Simulation summary

LDA predicts that MgCd2Zn3Se6 (P31m, #157) has an incompressibility of 61 GPa.

PBE gives the point defect Al_{Sn} (site 2 of 2) in Sn2Si3Ge5 (Cm, #8) (1 in 6) a mean density of states in a window of roughly ±0.4 eV centred on E_F of 0.102 states/eV per atom.

vdW-DF predicts that Pt3PdSi4 (Pm) has a mean density of states in a window of roughly ±0.4 eV centred on E_F of 0.255 states/eV per atom.

PBE+D3 predicts that the (110) surface plane of chalcopyrite silver gallium sulfide (6.1 Å film) has a conduction band minimum below the vacuum level of 4.0 eV.

PBE+D3 predicts that In5AlN2Sb4 (Pm) has a cell volume per atom of 27 Å^3/atom.

r2SCAN gives Cd10SeSTe8 (Pm) a reciprocal of the direction-averaged inverse hole effective mass of 0.218 m_e and an energy relative to the composition-weighted average of Cd5STe4 and Cd5SeTe4 in their Cm forms of -0.448 meV per atom.

MACE-MPA-0+D3(BJ) (machine-learned potential) gives In2Ga3AlSb3As3 (Cm, #8) an E_f of -0.2 eV/atom.

PBE predicts that Pb substituting for Sb in Li2PtSb (F-43m) (1 in 8) has an energy of substitution of 0.8 eV.

r2SCAN predicts that GeSiO4 (C2221, #20) has an E_f of -2.4 eV/atom.

PBE gives the (110) surface plane of pyrite-type ruthenium dioxide (6.8 Å film) a work function φ of 4.8 eV. Experiment gives RuO2 (P42/mnm) a work function of 4.95 eV (uniformly oxidised above 600 C).

PBEsol gives yttrium niobate (P2/c, #13) a lowest ω_opt(Γ) (< 0 if imaginary) of 143.3 cm^-1.

LDA gives the neutral point defect V_{O} in a sheet of lead(II) oxide (36-atom cell) a valence band maximum below the vacuum level of 3.6 eV.

LDA predicts that the (110) surface plane of zircon (ZrSiO4) (4.6 Å film) has a surface energy of 1.5 J/m2.

r²SCANh predicts that the point defect Co_{Ru} in C54 RuAl2 (1 in 8) has a computed largest energy gap near the Fermi level of 0.308 eV, a computed HOMO-LUMO gap of 0.308 eV, a total spin moment per cell of 1 Bohr magnetons and a largest local spin magnetic moment μ_spin of 1.225 Bohr magnetons. In experiments on undoped RuAl2 (Fddd), the band gap is 0.3 eV (polycrystal, 95% dense, Arrhenius fit of resistivity above 500 K).

LDA predicts that a two-dimensional crystal of rhombohedral antimony triiodide (3 layers) has a cleavage energy E_cl of 0.2 J/m2.

SevenNet-l3i5 (machine-learned potential) gives MnCoPtNi (Pmm2, #25) a G_Hill of 85.29 GPa, a Hill-averaged Young's modulus of 222.9 GPa, a Voigt-Reuss-Hill Poisson ratio ν_VRH of 0.306, a v_L (polycrystal) of 5.039 km s⁻¹, a polycrystalline transverse sound velocity of 2.662 km s⁻¹ and a Debye temperature from elastic constants of 379.9 K.